Simulation summary

With PBE+U, we obtain for EuAu2Al10 (space group Cmcm) an E_form of -0.2 eV/atom.
With PET-OMAD-S (machine-learned potential), we obtain for InAu2Sb3 (space group P3m1, #156) an E_form of 0.1 eV/atom.
Calculations on TaVO5 (space group I4mm) with DFT-r2SCAN yield a computed minimum direct band gap of 0.397 eV.
Calculations on strontium peroxide (space group I4_1/amd, #141) with revPBE yield an energy relative to the I4/mmm phase of 737.6 meV/atom.
With PET-OMAD-S (machine-learned potential), we obtain for Si3CGe2 (space group P3m1) (-1% biaxial strain in the (10-10) plane) a ΔE vs. the undeformed cell of 2.394 meV/atom and a ⟨σ∥⟩ (tension positive) of -2.172 GPa.
With DFT (LDA), we obtain for In2Bi2Te3 (space group R-3m) a volume per atom of 31 Å^3/atom.
With PET-OMat-S (machine-learned potential), we obtain for InGaSb2 (space group P3m1, #156) a C44 of 17.81 GPa, a polycrystalline Poisson's ratio ν (Hill average) of 0.272, an estimated Vickers hardness (empirical correlation) of 3.152 GPa, an isotropic aggregate VP of 3.537 km/s, a transverse acoustic velocity vT in polycrystalline form of 1.980 km/s and an elastic Debye temperature θD of 203.8 K.
Calculations on TaWCo3Cu (space group R3m, #160) with DFT-PBE yield a near-Fermi-level density of states (DOS, window half-width ≈ 0.2 eV) of 1.288 states/eV per atom.
Calculations on Mn2Fe2PtNi5 (space group P4mm, #99) (+1% uniaxial strain along [001], other dimensions held) with DFT-PBE yield a near-Fermi-level density of states (DOS, window half-width ≈ 0.2 eV) of 1.007 states/eV per atom, an electron spin polarization in an energy window around EF of -43.00 %, a largest single-site spin moment (m_max) of 3.370 μB, a ΔE vs. the undeformed cell of 0.922 meV/atom and a uniaxial stress σ (positive in tension) of 2.212 GPa.
With PET-OMAD-S (machine-learned potential), we obtain for ScAl3N4 (space group P-43m, #215) an E_form of -1.5 eV/atom.
Calculations on alpha-titanium with rev-vdW-DF2 (remark: without LO-TO splitting) yield a maximum zone-center phonon frequency (no LO-TO splitting) of 183 cm⁻¹.
With DFT-PBEsol, we obtain for TiPt6Si6 (space group P6/mmm, #191) (at 10 GPa) a unit-cell edge length a of 5.351 angstrom, a length of lattice vector c of 7.606 angstrom, a density ρ of 12.21 g cm⁻³, a ⟨dNN⟩ of 2.456 angstrom and a ⟨d⟩ from the Ti site to its 2 NNs of 2.589 angstrom.
With DFT-PBE, we obtain for B2 LaHg a volume per atom of 30 Å^3/atom. As measured, it has a volume of 28.85 Å³/atom (diffraction).
With DFT-r2SCAN, we obtain for KBaNiO3 (space group Cmce) a largest single-site spin moment (m_max) of 1.760 μB.
Calculations on ScTaO2 (space group Pnnm) (+0.5% biaxial strain in the (100) plane) with DFT-PBEsol yield a near-Fermi-level density of states (DOS, window half-width ≈ 0.2 eV) of 0.300 states/eV per atom, a ΔE vs. the undeformed cell of 0.658 meV/atom and a ⟨σ∥⟩ (tension positive) of 2.592 GPa.
Calculations on Ag4PbP10 (space group R3m) with PET-MAD-S 1.6 (machine-learned potential) (remark: without LO-TO splitting) yield a maximum zone-center phonon frequency (no LO-TO splitting) of 453 cm⁻¹.
With DFT-r2SCAN, we obtain for TaNb7C4N4 (space group C2, #5) (+1.6% biaxial strain in the (001) plane) a near-Fermi-level density of states (DOS, window half-width ≈ 0.4 eV) of 0.527 states/eV per atom, a ΔE vs. the undeformed cell of 9.071 meV/atom and a ⟨σ∥⟩ (tension positive) of 8.032 GPa.
With DFT-r2SCAN, we obtain for BaPbZrNbO6 (space group Pmmm) (remark: doubtful: it includes the strain energy of another functional's geometry) an E_form of -2.9 eV/atom.
With PET-OMAD-S (machine-learned potential), we obtain for delafossite ScCuO2 (space group R-3m, #166) (-1.2% uniaxial strain along [0001]) a volume per atom of 13 Å^3/atom. When unstrained ScCuO2 (R-3m) is measured, the volume is 12.75 Å³/atom (diffraction).
With PET-OMat-S (machine-learned potential), we obtain for Ta3S4 (space group C2/m, #12) (-2% uniaxial strain along [100]) a ΔE vs. the undeformed cell of 2.982 meV/atom and a uniaxial stress σ (positive in tension) of -2.711 GPa.
Calculations on gamma-indium monoselenide (space group R3m, #160) with PET-MAD-S 1.6+D3(BJ) (machine-learned potential) (remark: without LO-TO splitting) yield a maximum zone-center phonon frequency (no LO-TO splitting) of 233 cm⁻¹. Experimentally, it has a highest zone-centre phonon of 225 cm⁻¹ (γ (3R), single crystal, A1 nonpolar mode, Raman scattering).
With PET-OMat-S (machine-learned potential), we obtain for Ga2AlAs3 (space group Imm2, #44) (-0.8% biaxial strain in the (001) plane) a ΔE vs. the undeformed cell of 1.017 meV/atom and a ⟨σ∥⟩ (tension positive) of -0.856 GPa.
With DFT-r2SCAN, we obtain for PNbSe4 (space group Cmmm, #65) a density of states at the Fermi energy of 0.393 states/eV per atom.
Calculations on Zr8O13 (space group R-3) with MACE-MPA-0 (machine-learned potential) yield a Voigt–Reuss–Hill shear modulus of 28.97 GPa, a Young's modulus E in the Hill approximation of 81.66 GPa, a C11 of 180.3 GPa, a C12 of 125.6 GPa, a C13 of 137.5 GPa and a C33 of 191.2 GPa.
Calculations on PtPdNi2 (space group R3m, #160) (on the lattice of FePdNi2) with DFT-r2SCAN yield a net magnetic moment μ of 0.5 Bohr magnetons per atom.
Calculations on a sheet of SnSTe with DFT-PBEsol (remark: doubtful) yield a WF of 5.0 eV.
With DFT-PBE, we obtain for PtPdSi (space group P63/mmc) a density ρ of 12.49 g cm⁻³, a ⟨dNN⟩ of 2.546 angstrom, a unit-cell edge length a of 4.178 angstrom and a ⟨d⟩ from the Pd site to its 3 NNs of 2.412 angstrom.
With DFT-PBE, we obtain for tetragonal perovskite SRO (space group I4/mcm, #140) (-1.6% biaxial strain in the (001) plane) a unit-cell edge length a of 5.473 angstrom, a length of lattice vector c of 8.145 angstrom, a density ρ of 6.444 g cm⁻³, a ⟨dNN⟩ of 2.103 angstrom, a shortest O–neighbor distance in the first coordination shell of 1.975 angstrom and a maximum first-shell O–neighbour separation r_max of 2.036 angstrom. When unstrained SrRuO3 (orthorhombic, Pnma) is measured, the density is 6.484 g/cm³.
With DFT-PBE, we obtain for MnFe2Co9 (space group P4/mmm, #123) an E_form of 0.0 eV/atom.
With PET-MAD-S 1.6+D3(BJ) (machine-learned potential), we obtain for HfZrCl8 (space group P-1) (-3.6% biaxial strain in the (100) plane) a volume per atom of 26 Å^3/atom.
With DFT-PBEsol, we obtain for alpha-NiS (space group P63/mmc) a volume per atom of 13 Å^3/atom. Experimentally, NiS (P63/mmc) has a volume of 13.71 Å³/atom (300 K, diffraction).
With DFT-r2SCAN, we obtain for IrNiSi4 (space group P4/mmm, #123) a lowest optical-branch frequency at the BZ center (negative for an imaginary mode) of 133.1 cm⁻¹.